DFT results

Measurements on SrHfO3 (E2_1 (perovskite type), Pm-3m) at ambient pressure find a = 4.08 Å (listed as cubic, diffraction). Measurements on SrHfO3 (orthorhombic perovskite, Pnma) at ambient pressure find a density of 7.6 g/cm³. PBE predicts that cubic perovskite strontium hafnate (at 9 gigapascals) has a unit cell dimension a of 4.071 Å, a ρ_calc of 7.732 g/cm3, an average nearest-neighbor distance of 2.204 Å, a shortest Hf–neighbor distance in the first coordination shell of 2.035 Å, a distance from Hf to its farthest first-shell neighbor of 2.035 Å and a relative change in volume ΔV/V0 of -4.831 %.
Experimentally, CaZrO3 (Pm-3m) has a = 4.02 Å (diffraction). Experimentally, CaZrO3 (perovskite type, Pnma) has a density of 4.621 g/cm³ (X-ray cell volume). PBE gives cubic calcium zirconate (Pm-3m starting model) a unit cell dimension a of 4.138 Å, a ρ_calc of 4.202 g/cm3, an average nearest-neighbor distance of 2.240 Å and a minimum nearest-neighbour distance for Zr of 2.069 Å.
As measured, CaCo2As2 (I4/mmm) has c = 10.273 Å (ThCr2Si2-type collapsed tetragonal, x-ray diffraction). r²SCAN predicts that CaCo2As2 (I4/mmm) has a unit cell dimension a of 4.009 Å, a lattice constant c of 10.10 Å, a ρ_calc of 6.296 g/cm3 and an average nearest-neighbor distance of 2.478 Å.
PBE predicts that monoclinic CoFeK2Se4 (C2) has a unit cell dimension a of 7.293 Å, a b-axis lattice constant of 11.76 Å, a lattice constant c of 5.543 Å, a ρ_calc of 3.848 g/cm3, an average nearest-neighbor distance of 2.603 Å and a conventional-cell β of 112.6 degrees.
PBEsol predicts that tetragonal TiHfSr3O7 (I4mm) has a unit cell dimension a of 4.006 Å, a lattice constant c of 20.45 Å, a ρ_calc of 6.085 g/cm3, an average nearest-neighbor distance of 2.123 Å, a shortest Ti–neighbor distance in the first coordination shell of 1.917 Å and a distance from Ti to its farthest first-shell neighbor of 2.003 Å.
PBEsol gives monoclinic Ge2SiN4 (Cc) (+2.4% (001) biaxial strain) a unit cell dimension a of 6.890 Å, a b-axis lattice constant of 9.675 Å, a lattice constant c of 5.777 Å, a ρ_calc of 4.920 g/cm3, an average nearest-neighbor distance of 1.794 Å and a shortest Ge–neighbor distance in the first coordination shell of 1.827 Å.
PBEsol predicts that rhombohedral Ni2PtCo2 (R-3m) (-0.8% (0001) biaxial strain) has a unit cell dimension a of 2.550 Å, a lattice constant c of 30.68 Å, a ρ_calc of 12.40 g/cm3, an average nearest-neighbor distance of 2.451 Å, a shortest Pt–neighbor distance in the first coordination shell of 2.550 Å and a distance from Pt to its farthest first-shell neighbor of 2.640 Å.
Experimentally, unstrained TiSeTe (CdI2 type, P-3m1) has a density of 5.79 g/cm³ (X-ray diffraction). PBE+D3(BJ) predicts that trigonal TiSeTe (P-3m1) (+1% (0001) biaxial strain) has a unit cell dimension a of 3.600 Å, a lattice constant c of 12.71 Å, a ρ_calc of 5.923 g/cm3, an average nearest-neighbor distance of 2.629 Å, a shortest Te–neighbor distance in the first coordination shell of 2.800 Å and a distance from Te to its farthest first-shell neighbor of 2.800 Å.
PBE predicts that PdNi3Ge2Si2 (Pm) (-1% uniaxial strain along [100]) has a unit cell dimension a of 5.344 Å, a b-axis lattice constant of 3.461 Å, a lattice constant c of 5.919 Å, a ρ_calc of 7.340 g/cm3, an average nearest-neighbor distance of 2.347 Å and a shortest Ni–neighbor distance in the first coordination shell of 2.312 Å.
PBEsol gives trigonal NbZrHfN3 (P-3m1) a unit cell dimension a of 3.168 Å, a lattice constant c of 15.45 Å, a ρ_calc of 10.01 g/cm3, an average nearest-neighbor distance of 2.221 Å, a shortest N–neighbor distance in the first coordination shell of 2.205 Å and a distance from N to its farthest first-shell neighbor of 2.282 Å.
When PbNb0.5Fe0.5O3 (alloy, rhombohedral perovskite, R3m) is measured, the density is 8.47 g/cm³ (ceramic, 298 K, X-ray density, X-ray diffraction). PBEsol gives tetragonal NbFePb2O6 (P4/mmm) a unit cell dimension a of 3.951 Å, a lattice constant c of 7.938 Å, a ρ_calc of 8.832 g/cm3 and an average nearest-neighbor distance of 2.104 Å.
PBE predicts that Sn3SiO8 (Cmmm) has a unit cell dimension a of 6.607 Å, a b-axis lattice constant of 6.622 Å, a lattice constant c of 6.229 Å, a ρ_calc of 6.242 g/cm3, an average nearest-neighbor distance of 1.928 Å and a shortest O–neighbor distance in the first coordination shell of 1.835 Å.